Calculated properties

Compound & Space group & Functional & Remark & Volume [Å³ per atom] & experiment \\
\hline
rhenium heptoxide & P212121, No. 19 & PBE0 & it relaxed far from the starting structure & 16.3 & volume 14.38 Å³/atom (diffraction) \\
PtHg2 & P4/mmm & BLYP & - & 25.1 & volume 21.33 Å³/atom (diffraction) \\
TiRh3 & Pm-3m & LAK & - & 14.6 & volume 13.96 Å³/atom (diffraction) \\
K3Ta2AsSe11 & Cc, No. 9 & GGA-PBE & - & 30.1 & volume 27.78 Å³/atom (diffraction) \\